| Formula | Space group | Case | Method | Remark | Result | expt. |
|---|---|---|---|---|---|---|
| lonsdaleite Ge | - | - | PBEsol | without LO-TO splitting | highest Γ-point phonon frequency 288 cm^-1 | highest zone-centre phonon 299 cm⁻¹ (4-layer polytype, powder, Raman) |
| monoclinic Ga2Al4PNAs4 | Cm | - | MS-PBEl | - | computed band gap Eg 0.64 eV | - |
| tetragonal LaCu2Zn2 | I4/mmm | under biaxial strain of +3% in the (110) plane, other dimensions fixed | r²SCAN | - | mean density of states in a window of roughly ±0.2 eV centred on EF 0.652 states/eV per atom; strain-induced change in total energy 16.06 meV per atom; avg. in-plane stress (+ = tension) 4.395 GPa | - |
| hexagonal TiSe | P63/mmc | +1% axial strain along [0001] at fixed cross-section | HSE06 | - | computed band gap Eg 0.00 eV | - |
| rhombohedral MnHfBr6 | R-3 | - | PBEsol | doubtful: two programs disagree under PBEsol | largest on-site spin moment 4.426 Bohr magnetons | - |
| monoclinic K3BAsP | Cc | - | MACE-MPA-0 (machine-learned potential) | - | E_f -0.39 eV atom⁻¹ | - |
| InGa4AsBi4 | R3m | - | AM05 | - | mean density of states in a window of roughly ±0.2 eV centred on EF 0.148 states/eV per atom | - |
| tetragonal PdIn2 | I4/mcm | - | r²SCAN | - | lattice constant a 6.568 Å; c 5.702 Å; crystallographic density Dx 9.074 g/cm^3; mean nearest-neighbour distance 2.832 Å; minimum distance from In to its nearest neighbors 2.832 Å; largest In–ligand distance in the first coordination shell 3.597 Å | - |
| stannite Cu2ZnSiTe4 | - | - | PET-OMat-S (machine-learned potential) | without LO-TO splitting | highest Γ-point phonon frequency 340 cm^-1 | - |
| Co4Pt | Immm | - | r²SCAN | - | crystallographic density Dx 12.05 g/cm^3; mean nearest-neighbour distance 2.447 Å; lattice constant a 2.622 Å; lattice constant b 3.477 Å; c 13.02 Å; average of the 12 shortest interatomic distances from the Pt site 2.626 Å | - |
| monoclinic YGaI4 | C2/m | - | DD-RSH-CAM | - | computed band gap Eg 2.38 eV | - |
| rhombohedral SnPbSi2 | R3m | - | r²SCAN | - | volume per atom 28.4 Å³ per atom | - |
| InSnCrF6 | P3 | - | TM | - | computed band gap Eg 2.20 eV | - |
| tetragonal Cs2TeF4Cl2 | I4/mmm | - | PBEsol | - | direction-averaged hole mass mh (harmonic mean) 2.594 m_e; VRH shear modulus G 3.42 GPa; Young's modulus (Voigt–Reuss–Hill average) 9.41 GPa; Hill-averaged Poisson ratio 0.374; longitudinal acoustic velocity (polycrystalline average) 2.277 km s⁻¹ | - |
| trigonal K2Sn2PSb | P3m1 | - | optB86b-vdW | doubtful: the gap is so narrow that the bands may be inverted | direction-averaged hole mass mh (harmonic mean) 0.207 m_e | - |
| orthorhombic Sc2FeRuIn2 | Amm2 | - | MACE-MPA-0 (machine-learned potential) | - | volume per atom 18.3 Å³ per atom | - |